Relaxed structures from a DFT study of cubic SrTiO3 (Pm-3m) with Sb on 12.5% of the Ti sites (2.1×10²¹ cm⁻³); periodic array of neutral dopants, at the undoped r2SCAN lattice

They can include metastable forms, forms that only their symmetry keeps from distorting, and reference structures, such as a clean host or a free molecule. Many lattices were held, and may come from another functional.

A doped cell (Sr8Ti7SbO24), relaxed in r2SCAN on the undoped crystal's lattice:
{"group": "Pm-3m", "cell": {"a": 7.813}, "sites": [["O", "6e", 0, 0, 0.2493], ["O", "6f", 0.25, 0.5, 0.5], ["O", "12h", 0, 0.249, 0.5], ["Sb", "1a", 0, 0, 0], ["Sr", "8g", 0.2555, 0.2555, 0.2555], ["Ti", "1b", 0.5, 0.5, 0.5], ["Ti", "3c", 0, 0.5, 0.5], ["Ti", "3d", 0, 0, 0.5]]}
